Computed values

Compound; Symmetry; Case; Method; Remark; Result; observed
trigonal elemental selenium; -; (10-10) biaxial strain, ε = -1.2%; PBE+D3(BJ); -; "c-axis lattice parameter 5.070 angstrom; theoretical density 5.420 g cm⁻³; mean nearest-neighbour (NN) spacing 2.437 angstrom; smallest first-neighbour distance of selenium 2.435 angstrom; longest Se–X distance (X = first-shell neighbor) 2.441 angstrom; out-of-plane strain normal to (10-10) 1.662 %"; "unstrained Se (P3121): a = 4.36, c = 4.95 Å (298 K, crystalline); unstrained Se (hexagonal, P3121): density = 4.8 g/cm³ (300 K)"
orthorhombic AsTaO4; Cmmm, no. 65; same cell size and shape as SbTaO4; DFT-PBE; -; calculated minimum direct band gap 1.587 eV; -
hexagonal Hf3In2Ga3; P-6m2, no. 187; -; DFT-PBE; -; average DOS within approximately ±0.2 eV of the Fermi level 0.563 states/eV per atom; -
monoclinic In2GaAlS6; Cm, no. 8; (010) biaxial strain, ε = +3%; DFT-PBEsol; -; "lattice constant a 13.42 angstrom; unit-cell edge length b 3.628 angstrom; c-axis lattice parameter 10.30 angstrom; theoretical density 3.756 g cm⁻³; mean nearest-neighbour (NN) spacing 2.410 angstrom; smallest first-neighbour distance of indium 2.486 angstrom"; -
PtNi5Ge2Si4; Pm; -; MACE-MPA-0 (machine-learned potential); -; lowest zone-centre optic mode frequency (negative when imaginary) 78.38 cm^-1; -
trigonal Cd2AsCl; P3m1, no. 156; (0001) biaxial strain, ε = +2%; DFT-PBE; -; V/N 31.7 Å³ per atom; -
tetragonal Mo4CoPtNi2; P4/mmm, no. 123; same cell size and shape as Fe4CoPtNi2; vdW-DF; -; average DOS within approximately ±0.2 eV of the Fermi level 0.828 states/eV per atom; -
Ge4Te3S; -; 2D form, biaxial strain ε_∥ = +2.4%; DFT-PBE; -; "elastic strain energy 6.694 meV atom⁻¹; average in-plane stress σ_2D (+ tensile, − compressive) 1.010 N/m"; -
wurtzite boron monophosphide; P6_3mc, no. 186; (0001) biaxial strain, ε = -1%; DFT (LDA); -; calculated E_gap 0.73 eV; unstrained BP (zinc blende, F-43m): band gap = 2.0 eV
trigonal Ga5AlN6; P31m, no. 157; -2% uniaxial strain parallel to [11-20]; GFN1-xTB (tight binding); -; V/N 12.7 Å³ per atom; -
triclinic GeSc2Se2Te2; P1, no. 1; -; DFT-PBEsol; -; V/N 25.3 Å³ per atom; -
monoclinic SnHfSiO6; P2, no. 3; same cell size and shape as SnGeSiO6; DFT-PBE; doubtful; hole effective mass (harmonic mean over directions) 2.027 m_e; -
MgSn2O5; Cmcm; -; MACE-MPA-0 (machine-learned potential); -; E_form -2.06 eV/atom; -
hexagonal Mg10PdNi3; P6_3/mmc, no. 194; -; DFT-PBE; -; largest atomic spin magnetic moment 0.000 Bohr magnetons; -
NbTi3C4; R-3m; +1% biaxial strain in the (0001) plane; DFT (LDA); -; "average DOS within approximately ±0.2 eV of the Fermi level 0.246 states/eV per atom; elastic strain energy 3.615 meV atom⁻¹; ⟨σ_∥⟩ (tension positive) 5.862 GPa"; -
WC-type chromium monocarbide; -; (0001) biaxial strain, ε = -3%; PW91; -; "average DOS within approximately ±0.2 eV of the Fermi level 0.288 states/eV per atom; mean Fermi velocity ⟨v_F⟩ 3.974 10⁵ m/s; elastic strain energy 34.78 meV atom⁻¹; ⟨σ_∥⟩ (tension positive) -22.52 GPa"; -
rhombohedral potassium niobium oxide; -; -; BLYP; -; V/N 13.8 Å³ per atom; KNbO3 (P4mm): volume = 12.98 Å³/atom (diffraction)
graphite (carbon); P6_3/mmc, no. 194; (0001) in-plane biaxial strain of +1%, no out-of-plane cell relaxation; GFN1-xTB (tight binding); without LO-TO splitting; ω_max(Γ) 1443 cm^-1; unstrained C (hexagonal graphite, P63/mmc): highest zone-centre phonon = 1588 cm⁻¹ (298 K, E1u mode, infrared-active, infrared reflectance)
rhombohedral elemental tin; R-3, no. 148; -; DFT-PBE; -; "theoretical density 6.134 g cm⁻³; mean nearest-neighbour (NN) spacing 2.900 angstrom; lattice constant a 11.49 angstrom; c-axis lattice parameter 6.744 angstrom; average of the 4 shortest interatomic distances from the Sn site 2.919 angstrom"; Sn (white tin, I41/amd): density = 7.28 g/cm³ (293 K)
monoclinic TiPdNi2Ge4; Pm, no. 6; -; MACE-MPA-0 (machine-learned potential); -; compression modulus 113 GPa; -
Hf2CoPd3Si4; C222; -; DFT (LDA); doubtful: it includes the strain energy of another functional's geometry; E_form -0.74 eV/atom; -
gamma-diindium triselenide; -; -; HSE06@PBE; -; calculated E_gap 1.82 eV; band gap = 1.81 eV (γ)
Ru2GeSi; P21; +1.5% uniaxial strain along [010]; DFT-PBE; without LO-TO splitting; ω_max(Γ) 410 cm^-1; -
trigonal titanium(IV) sulfide; P-3m1, no. 164; +0.75% uniaxial strain parallel to [11-20]; PBE+D3(BJ); doubtful; average DOS within approximately ±0.2 eV of the Fermi level 0.174 states/eV per atom; -